DFT results

Ga4As3Bi [P-4m2, #115] was studied in hybrid DFT (HSE06), where its theoretical band gap equals 0.0 eV.

VN (vanadium(III) nitride) [Fm-3m, #225] (external pressure of 10 GPa) was studied in revTPSS, where its volume equals 8 A^3/atom. Measurements on VN (Fm-3m) at ambient pressure find a volume of 8.79 Å³/atom (diffraction).

Within RPBE, Ba2PbHf3O9 [P4/mmm, #123] is found to have a theoretical direct gap Eg,dir of 3.532 eV.

ordered In0.5Al0.5P [P3m1, #156] was studied in DFT (r2SCAN), where its polycrystalline shear modulus in the Voigt-Reuss-Hill approximation equals 41.24 GPa, its VRH Young's modulus equals 105.3 GPa, its elastic modulus C11 equals 137.1 GPa, its elastic modulus C12 equals 54.28 GPa and its elastic modulus C13 equals 39.57 GPa.

BaAlPb [P-6m2, #187] was studied in rSCAN, where its theoretical band gap equals 0.0 eV.

Within DFT (PBE), In2PAs [R3m] (-2.4% biaxial strain in the (0001) plane) is found to have a strain perpendicular to the (0001) plane of 1.380 %.

CsCl-type LiAg was studied in CHGNet 0.3.0 (machine-learned potential) (remark: without LO-TO splitting), where its highest phonon wavenumber at q = 0 (without LO–TO splitting) equals 243 cm^-1.

Within DFT (LDA), Ni3TeP3Cl3 [R3, #146] (-0.8% [0001] uniaxial strain) is found to have a density of electronic states g(E) within roughly 0.2 eV on either side of the Fermi level of 0.607 states/eV per atom, a total energy per atom referenced to zero strain of 0.089 meV/atom and a tension-positive uniaxial stress of -0.220 GPa.

TiTaC2 [R-3m, #166] (under uniaxial strain of +1.6% in the [1-100] direction, other dimensions fixed) was studied in DFT (PBEsol), where its density of electronic states g(E) within roughly 0.2 eV on either side of the Fermi level equals 0.299 states/eV per atom, its total energy per atom referenced to zero strain equals 4.588 meV/atom and its tension-positive uniaxial stress equals 8.834 GPa.

Al3As2Sb [I-4m2, #119] was studied in DFT (PBE), where its ρ equals 3.807 g/cm³, its ⟨dNN⟩ equals 2.533 Å, its a equals 4.174 Å and its average Al-site bond length (4 nearest neighbors) equals 2.555 Å.

NbWMo2Ge8 [Pmmm, #47] (-1% [100] uniaxial strain) was studied in MACE-MPA-0 (machine-learned potential), where its total energy per atom referenced to zero strain equals 1.142 meV/atom and its tension-positive uniaxial stress equals -2.328 GPa.

Within WC, Cr2O3 (chromium sesquioxide) [R-3c, #167] is found to have a max. atomic spin moment ms of 2.637 μB. Experimentally, it has an ordered moment of 2.48 μB (for Cr, spherical neutron polarimetry).